* C₁₀H₁₀Cl₄N₂Pt (C2/m, No. 12), at 3 GPa: LDA computed E_g^dir 0.742 eV
* Ba₂Cl₃Br (P-3m1, No. 164): HSE06 computed E_g^dir 4.989 eV, hole effective mass (harmonic mean over directions) 1.061 m0
* Y₄Hf₃ (I4/mmm, No. 139), +2% biaxial strain in the (001) plane: PET-OMat-S (machine-learned potential) mean atomic volume 27.9 Å3/atom
* LiK₂F₆ (P-62m, No. 189): PBEsol near-Fermi-level density of states (DOS, window half-width ≈ 0.2 eV) 1.784 states/eV per atom
* BeCu₂F₄ (I-42m, No. 121): r2SCAN mean atomic volume 11.1 Å3/atom
* TiNb₃W₃Al (R3, No. 146), +1.5% uniaxial strain along [11-20]: BLYP near-Fermi-level density of states (DOS, window half-width ≈ 0.2 eV) 0.674 states/eV per atom
* MnCo2Zn (R-3m): PBEsol (remark: not the ground state; doubtful) near-Fermi-level density of states (DOS, window half-width ≈ 0.4 eV) 0.985 states/eV per atom, maximum atom-resolved spin moment 2.723 Bohr magnetons
* rutile (TiO₂): HSE06 computed E_gap 3.38 eV [experiment: band gap = 3.05 eV (rutile)]
* K2TeI6 (I4/m): HSE06 average electron effective mass 0.54 m0
* CuSiP2 (I-42d): r2SCAN mean atomic volume 17.7 Å3/atom
* Fe₇Pd₉ (I4/mmm, No. 139), +1% biaxial strain in the (110) plane, other dimensions held: HSE06 (remark: not the ground state) computed E_gap 0.00 eV
* GeBiSbTe₄ (Cm, No. 8), -2.4% biaxial strain in the (100) plane: r2SCAN+rVV10 computed E_g^dir 0.245 eV [experiment: unstrained GeBiSbTe4 (trigonal, R-3m): band gap = 0.2 eV]
* C₁₀H₂F₄O₂Te (P-1, No. 2): HSEsol computed E_g^dir 3.657 eV
* KNa₂AgO₂ (I4/mmm, No. 139): r2SCAN ΔH_f -1.13 eV/atom
* Ta₅Sn (Cmmm, No. 65): PBEsol (remark: without LO-TO splitting) highest-frequency Γ mode without LO–TO splitting 213 cm⁻¹
* Cd₄HfSiO₈ (P2/m, No. 10): MACE-MPA-0 (machine-learned potential) (remark: without LO-TO splitting) highest-frequency Γ mode without LO–TO splitting 760 cm⁻¹
* HfGe₂ (I4/mmm, No. 139): WC near-Fermi-level density of states (DOS, window half-width ≈ 0.2 eV) 0.825 states/eV per atom, avg. Fermi velocity v_F 4.689 10⁵ m/s
* Ta₇Co₆ mu phase, +0.5% biaxial strain in the (0001) plane: PBEsol near-Fermi-level density of states (DOS, window half-width ≈ 0.4 eV) 1.029 states/eV per atom, E(ε) − E(0) 0.903 meV/atom, mean in-plane normal stress in the tension-positive convention 2.237 GPa
* CsCl-type CoSi, -3% biaxial strain in the (001) plane: r2SCAN+rVV10 (remark: doubtful) E(ε) − E(0) 11.44 meV/atom
* In₂TaNbO₈ (P2, No. 3): HSE06 computed E_g^dir 5.148 eV, median of the energy distribution of optical transitions 9.249 eV
* Nb5Se2 (I4/mmm): HSE06+D3(BJ) frequency of the lowest Γ-point optical mode (negative values denote imaginary frequencies) 21.96 cm⁻¹
* Mn₂RhN (P-6m2, No. 187): HSE06 computed E_gap 0.00 eV
* Na₂SiMoN₄ (I-4, No. 82), +1.5% biaxial strain in the (001) plane: HISS computed E_g^dir 4.232 eV
* CrCoCuCd (P4/nmm): PBEsol ΔH_f 0.37 eV/atom
* Mg3Pt2Sn2 (R-3m): rSCAN (remark: doubtful: it includes the strain energy of another functional's geometry) ΔH_f -0.59 eV/atom
* Mg₃SnSSe₃ (Cm, No. 8): MACE-MPA-0 (machine-learned potential) frequency of the lowest Γ-point optical mode (negative values denote imaginary frequencies) 74.50 cm⁻¹
* Ti₂Cu₆B (Fm-3m, No. 225), on the lattice of Ti2Ir6B: BEEF-vdW magnetic moment 0.39 μ_B/atom
* AgCuS (Cmcm), -3% biaxial strain in the (001) plane, other dimensions held: SevenNet-0 (machine-learned potential) frequency of the lowest Γ-point optical mode (negative values denote imaginary frequencies) 30.78 cm⁻¹
* Sn₃SSeTe (C2, No. 5), C2 order with 71% unlike pairs: AM05 (remark: doubtful: it includes the strain energy of another functional's geometry) energy relative to the Imm2 ordering -0.851 meV/atom
* MoCo₄Al₅ (P4/mmm, No. 123), -1.2% biaxial strain in the (001) plane: PBEsol mean atomic volume 11.9 Å3/atom
* Ge₂Te₅ (C2/m, No. 12), +1.8% shear strain between [100] and [010]: vdW-DF-C09 E(ε) − E(0) 0.705 meV/atom, tangential stress 0.389 GPa
* C3H9ClSi (P21/m), at 4 GPa: HSE06+D3 computed E_g^dir 7.683 eV, hole effective mass (harmonic mean over directions) 1.419 m0